First-principles data

Formula & Symmetry & Method & Remark & Result & measured \\
\hline
MnNiO₃ & No. 19 & r2SCAN+rVV10 & - & average volume per atom 9.0 Å³/atom & - \\
joegoldsteinite (manganese thiochromite) & - & DFT (r2SCAN) & - & computed band gap 1.45 eV & - \\
LuSbO4 & C2/c & DD-r2SCANH with spin-orbit coupling & - & computed band gap 5.02 eV & - \\
monoclinic sodium nickel oxide & - & r2SCAN+U & the magnetic order is undecided & maximum magnetic moment on an individual atom 0.97 μB; μ_0M_s 0.00 T; Fermi-level spin polarization magnitude 0.0 %; energy of the lowest non-ferromagnetic order relative to the ferromagnetic state -1 meV per magnetic atom & ordered moment = 1 μB (monoclinic Jahn-Teller distorted layered structure, powder, for Ni, neutron diffraction) \\
Pb₂Y₂La₄C & No. 139 & r2SCAN+rVV10 & - & average volume per atom 27.9 Å³/atom & - \\
Cu₃Na₂KTe₃ & No. 187 & r2SCAN+rVV10 & - & density ρ 4.90 g cm⁻³; E_compound − E_competing phases 31 meV atom⁻¹; atomisation energy per atom 3.18 eV per atom & - \\
In₃Cd₂Co₂Hf₄ & No. 10 & DFT (r2SCAN) & - & density ρ 10.73 g cm⁻³; E_compound − E_competing phases 15 meV atom⁻¹; atomisation energy per atom 4.28 eV per atom; N(EF) 0.54 per eV per atom & - \\
Zn₃MgS₄ & No. 156 & r2SCANh & - & net magnetization 0.00 μB per atom & - \\